cubic InP(110) slab (F-43m, No. 216), 12.6 Å thick by PBE+D3 -> ionization potential 5.19 eV; vs measured: ionisation energy = 5.69 eV ((110) face, photoelectric threshold)
CaH2O2, sheet by PBE -> a 3.629 Å, thickness excluding van der Waals radii 4.218 Å
H2FeO2, 2D sheet by HSE03 (remark: doubtful: the result may owe much to the strain of another method's geometry) -> computed largest gap near EF 1.252 eV, computed energy separation between the highest filled and lowest empty states 1.252 eV
GeSi5N8 (Pm, No. 6), neutral N monovacancy (V_{N}) (site 8 of 8), 28-atom simulation cell, with respect to the elemental phases by optB88-vdW (remark: doubtful: it includes the strain energy of another functional's geometry) -> defect formation energy 5.72 eV
InS (P63/mmc, No. 194), 2D sheet, 2-layer by PET-OMAD-S+D3(BJ) (machine-learned potential) -> cleavage energy Ecl 0.48 J/m2
MoReS4 (Pm, No. 6), 2D sheet, layer number N = 1 by PBE+D3(BJ) -> average DOS within approximately ±0.2 eV of the Fermi level 0.510 states/eV per atom
Sb4SSe2Te3 (Cm), sheet, 2 layers by PBE+D3(BJ) (remark: doubtful) -> ionization potential 4.40 eV
Au(001) slab (Fm-3m, No. 225), 22.4 Å thick by PBE -> average DOS within approximately ±0.2 eV of the Fermi level 0.228 states/eV per atom
TiCl3, substitutional Pb on the Ti site (Pb_{Ti}) in a sheet, 25% Pb-doped by HSEsol -> total spin magnetic moment of the cell 2 μ_B, maximum local spin moment 0.872 μ_B
MgMnSeTe (Pm, No. 6), substitutional Bi on the Mn site (Bi_{Mn}), 1 in every 8 substituted by RPBE (remark: doubtful: the moment doesn't fit the electron count, so bands are partly filled on this k-mesh) -> total spin magnetic moment of the cell 5.298 μ_B, maximum local spin moment 4.516 μ_B
Sc5AlN6 (C2/m, No. 12), substitutional In on the Sc site (In_{Sc}) (site 1 of 3), 1 in every 10 substituted by r²SCAN -> a 16.36 Å, b 3.151 Å, unit cell dimension c 5.458 Å, average bond length at the dopant site (6 nearest neighbors) 2.284 Å, change in cell volume per atom 0.933 %
4H-ZnSe(10-10) slab (P63mc, No. 186), 6.9 Å thick by PBEsol -> computed band gap 1.56 eV; vs measured: bulk ZnSe (F-43m): band gap = 2.6 eV (0 K)
Ag2O3(010) slab (Fdd2, No. 43), 6.5 Å thick by r²SCAN -> ionization potential 6.81 eV
diamond cubic Si(111) slab (Fd-3m, No. 227), H-terminated 15.7 Å slab by PBEsol -> computed band gap 0.78 eV; vs measured: Si (Fd-3m): band gap = 1.12 eV (298 K, undoped)
GeSiO4 (Pmmm) by LAK -> computed band gap 3.66 eV
TaNbC2(10-10) slab (P-3m1, No. 164), 13.5 Å thick by r2SCAN+SOC (remark: doubtful) -> average DOS within approximately ±0.2 eV of the Fermi level 0.418 states/eV per atom
MnCoNi (P3m1, No. 156) by MEAM (force field) -> bulk modulus B0 182 GPa
Li2TaNbO6 (R3, No. 146) by PW91 -> heat of formation -2.67 eV atom⁻¹
Ti6Si6C11As (Cm, No. 8), large pair separation by r²SCAN -> computed largest gap near EF 0.976 eV, computed energy separation between the highest filled and lowest empty states 0.040 eV
Al5GaN6 (P31m, No. 157), substitutional C on the N site (C_{N}) (site 3 of 3), 5.56% C-doped by PBE -> total spin magnetic moment of the cell 1 μ_B, maximum local spin moment 0.170 μ_B
SnPtS2Se2 (P3m1, No. 156) by r2SCAN+rVV10 -> computed largest gap near EF 0.425 eV, computed energy separation between the highest filled and lowest empty states 0.425 eV
SnS2 (Fd-3m), neutral Sn vacancy, 48-atom cell by PBE -> average nearest-neighbor outward relaxation at the defect site -0.182 Å, largest displacement magnitude among host-lattice atoms 0.799 Å
Fe3Sn(110) slab (Fm-3m, No. 225), 4.2 Å thick by PBEsol -> work function φ 4.65 eV
Mg5Zn2O7 (P-1, No. 2), neutral H interstitial defect (H_{i}), 28-atom simulation cell, with respect to the elemental phases by SCAN (remark: doubtful: it includes the strain energy of another functional's geometry) -> defect formation energy 3.19 eV
HgZn2Se3 (Imm2, No. 44) by PBEsol -> bulk modulus B0 61 GPa
Ag2AlInW4O16 (P2, No. 3) by PET-MAD-S 1.6+D3(BJ) (machine-learned potential) -> mean atomic volume 11.9 Å³ per atom
Cs3HF2 (Immm), (001) surface, 19.2 Å film by PBEsol -> ionization potential 2.88 eV
CdZnCl4 (C2/m, No. 12) by PBE+D3(BJ) -> mean atomic volume 23.1 Å³ per atom
SnGe2SiO8 (Pmmm, No. 47), neutral Ge monovacancy (V_{Ge}) (site 2 of 2), 36 atoms per supercell by PBE (remark: doubtful: the moment doesn't fit the electron count, so bands are partly filled on this k-mesh) -> computed largest gap near EF 1.560 eV, computed energy separation between the highest filled and lowest empty states 0.000 eV
Ru2FePb(110) slab (Fm-3m, No. 225), 4.4 Å thick by PBEsol -> work function φ 4.45 eV
Cd3SSe2(010) slab (Imm2, No. 44), 6.4 Å thick by PBE -> EA 4.17 eV
MoSSe (P-6m2, No. 187), substitutional Sb on the Se site (Sb_{Se}), (0001)-oriented, in-plane biaxial strain of +2%, 1 of 8 sites doped by HSE06 -> computed largest gap near EF 0.652 eV, computed energy separation between the highest filled and lowest empty states 0.000 eV; vs measured: MoSSe (P3m1): optical gap = 1.78 eV (film, 1 layer, 0 K, photoluminescence of the neutral exciton)